Q: What does DFT-r2SCAN give for TmNiSb [F-43m]?
A: The electronic contribution to the dielectric constant is 16.5, the ionic dielectric constant ε_ion is 2.98, the optical refractive index is 4.06, the birefringence is 0.000, the R (below Eg) is 0.366 and the electronic polarizability is 12.2 Å³ per formula unit.

Task: estimate the DFT-r2SCAN result for rock-salt SrO [Fm-3m].
Answer: electronic contribution to the dielectric constant 3.52, ionic dielectric constant ε_ion 13.5, optical refractive index 1.88, birefringence 0.000, R (below Eg) 0.093 and electronic polarizability 3.74 Å³ per formula unit
As measured, it has an electronic permittivity of 3.46 and a refractive index of 1.87 (at 589.3 nm, 293 K).

Task: estimate the r²SCAN and r²SCAN+rVV10 result for WMoTe3Se [P-6m2].
Answer: electronic contribution to the dielectric constant 14.5, ionic dielectric constant ε_ion 0.80, optical refractive index 3.80, birefringence 1.398, R (below Eg) 0.341 and electronic polarizability 28.5 Å³ per formula unit

Q: What does DFT-HSE06 give for PbBi2Nb2O9 [Cmc21]?
A: The electronic contribution to the dielectric constant is 5.46, the optical refractive index is 2.34, the birefringence is 0.054, the R (below Eg) is 0.161 and the electronic polarizability is 28.2 Å³ per formula unit.

Q: What does DFT-r2SCAN give for BaSr2V2O8 [R-3m] (remark: has imaginary modes)?
A: The electronic contribution to the dielectric constant is 3.64, the optical refractive index is 1.91, the birefringence is 0.001, the R (below Eg) is 0.097, the electronic polarizability is 21.1 Å³ per formula unit and the highest polar longitudinal optical phonon frequency is 928 cm-1.

Q: What does DFT-HSE06 give for MnSc2TiO6 [R3]?
A: The electronic contribution to the dielectric constant is 4.53, the optical refractive index is 2.13, the birefringence is 0.062, the R (below Eg) is 0.130 and the electronic polarizability is 14.6 Å³ per formula unit.

Q: What does DFT-HSE06 give for La4Ga6O15 [Ima2]?
A: The electronic contribution to the dielectric constant is 3.64, the optical refractive index is 1.91, the birefringence is 0.035, the R (below Eg) is 0.097 and the electronic polarizability is 37.9 Å³ per formula unit.

Q: What does r²SCAN and r²SCAN+rVV10 give for Ge2SiSe6 [C2/c]?
A: The electronic contribution to the dielectric constant is 7.00, the ionic dielectric constant ε_ion is 2.69, the optical refractive index is 2.65, the birefringence is 0.151, the R (below Eg) is 0.204 and the electronic polarizability is 38.2 Å³ per formula unit.

Task: estimate the r²SCAN+rVV10 and PBEsol+U result for TcBr3 [Pmmn].
Answer: electronic contribution to the dielectric constant 5.37, ionic dielectric constant ε_ion 0.69, optical refractive index 2.32, birefringence 0.584, R (below Eg) 0.158 and electronic polarizability 15.4 Å³ per formula unit

Q: What does DFT-HSE06 give for LaY3O6 [C2]?
A: The electronic contribution to the dielectric constant is 3.57, the optical refractive index is 1.89, the birefringence is 0.004, the R (below Eg) is 0.095 and the electronic polarizability is 17.4 Å³ per formula unit.

Q: What does DFT-r2SCAN give for CuPt-ordered GaAlAs2?
A: The electronic contribution to the dielectric constant is 9.80, the ionic dielectric constant ε_ion is 2.01, the optical refractive index is 3.13, the birefringence is 0.026, the R (below Eg) is 0.266 and the electronic polarizability is 16.3 Å³ per formula unit.

Task: estimate the DFT-HSE06 result for ScTiO3 [R-3].
Answer: electronic contribution to the dielectric constant 4.97, optical refractive index 2.23, birefringence 0.072, R (below Eg) 0.145 and electronic polarizability 7.62 Å³ per formula unit